| formula | symmetry | system | theory | remark | result | observed |
|---|---|---|---|---|---|---|
| defect pyrochlore CsO6W2 | - | (001) in-plane biaxial strain of +2%, no out-of-plane cell relaxation | GGA-PBE | - | mean distance to the nearest neighbour 2.114 Å; shortest distance from Cs to its first shell of neighbours 3.316 Å; longest distance from Cs to its first shell of neighbours 3.394 Å | - |
| Cd3SSeTe | Cm | Cm site ordering, fraction of unlike pairs = 57% | PET-OMAD-S+D3(BJ) (machine-learned potential) | - | energy of formation -0.45 eV/atom | - |
| Al5AsP4 | R3m | - | GGA-PBEsol | - | hole mass (harmonic mean over directions) 0.360 m_e | - |
| ε-InSe | - | (0001) in-plane biaxial strain of -2.4%, no out-of-plane cell relaxation | RPBE+D3 | - | energy relative to the unstrained cell 9.676 meV/atom; mean in-plane stress, positive in tension -2.191 GPa | - |
| LiO3Os | R-3c | under biaxial strain of +1.5% in the (0001) plane | GGA-PBEsol | - | calculated band gap 0.00 eV | - |
| CGeHfSn | R3m | - | LDA | - | volume 20.0 Å³/atom | - |
| C6Si5Sn | P3m1 | under biaxial strain of -3% in the (0001) plane | GGA-PBE | - | mean electron mass 0.46 m_e | - |
| InS | R3m | - | PET-MAD-S 1.6+D3(BJ) (machine-learned potential) | - | volume 26.2 Å³/atom | InS (Pnnm): volume 23.29 Å³/atom (diffraction) |
| AlInN4Sb2 | P3m1 | - | GGA-PBE | - | volume 16.2 Å³/atom | - |
| SeTeZn2 | R3m | - | GGA-PBE | - | bulk modulus 50 GPa | - |
| FMgNZn | P3m1 | - | GGA-PBE | without LO-TO splitting | top optical phonon 623 cm-1 | - |
| P-AlCTi3 | - | - | r²SCAN | without LO-TO splitting | top optical phonon 694 cm-1 | - |
| CuO6Sr2W | I4/m | uniaxial strain ε = +3% along [100] | GGA-PBE | - | calculated band gap 0.00 eV | - |
| CdP2S6Sn | - | two-dimensional (2D) nanosheet | HSE | - | ionization energy 6.04 eV | - |
| As2I2F11 | C2 | - | r²SCAN+D3(BJ) | - | density of states within about 0.4 eV of the Fermi level 0.138 states/eV per atom | - |
| O9Pb3Ti2Zr | Pmm2 | under biaxial strain of +1% in the (001) plane | GLLB-SC | doubtful | hole mass (harmonic mean over directions) 0.637 m_e | - |
| SnS | - | sheet, on the lattice of PbS | vdW-DF2 | - | calculated smallest direct gap 1.577 eV | - |
| Ca5Si3 | I4/mcm | - | GGA-PBE | doubtful | density of states within about 0.4 eV of the Fermi level 0.422 states/eV per atom | - |
| PdSe2 | Pa-3 | under biaxial strain of +3% in the (010) plane | rev-vdW-DF2 | - | density of states within about 0.4 eV of the Fermi level 0.585 states/eV per atom; energy relative to the unstrained cell 10.01 meV/atom; mean in-plane stress, positive in tension 2.799 GPa | - |
| Nb2Ti7 | P-6m2 | - | r²SCAN | - | density of states within about 0.2 eV of the Fermi level 1.206 states/eV per atom | - |
| B2 AuZn | Pm-3m | - | GGA-PBE | without LO-TO splitting | top optical phonon 129 cm-1 | - |
| RbH | Fm-3m | on the lattice of KH | GGA-PBEsol | without LO-TO splitting | top optical phonon 585 cm-1 | - |
| MgS3Zn2 | P3m1 | - | HSE06@PBE | - | calculated band gap 3.53 eV | - |
| Na3MgYSe4 | P-43m | - | PET-OMat-S (machine-learned potential) | - | longitudinal speed of sound in a polycrystal 3.829 km/s; transverse speed of sound in a polycrystal 1.473 km/s; elastic Debye temperature 161.2 K | - |
| Fe21In2P6 | Fm-3m | - | GGA-PBE | - | lattice constant a 11.25 Å | - |
| Ge2PdPt3Si2 | Pm | - | r²SCAN | - | shortest distance from Pd to its first shell of neighbours 2.482 Å; longest distance from Pd to its first shell of neighbours 2.956 Å | - |
| Pt2Se3Te | P3m1 | - | PBE+D3(BJ) | - | lattice constant a 3.849 Å; lattice constant c 9.706 Å; density 10.06 g/cm³; mean distance to the nearest neighbour 2.568 Å | - |
| TiMo3S4Te4 | P3m1 | - | HSE | - | calculated band gap 0.00 eV | - |
| FeMnMo2 | P4/mmm | - | MACE-MPA-0 (machine-learned potential) | - | volume 13.4 Å³/atom | - |
| CoGeNiSi | P2_1/m | under biaxial strain of -1.5% in the (001) plane | GGA-PBEsol | - | longest distance from Ge to its first shell of neighbours 2.645 Å; strain normal to the (001) plane 1.601 % | - |
| GeO4Te | Cmmm | under an applied pressure of 5 GPa | GGA-PBEsol | - | longest distance from Ge to its first shell of neighbours 1.953 Å; change in volume -2.454 % | - |
| cubic BiRb3 | - | uniaxial strain ε = +1.5% along [111] | SCAN | - | energy relative to the unstrained cell 0.771 meV/atom; uniaxial stress, positive in tension 0.370 GPa | - |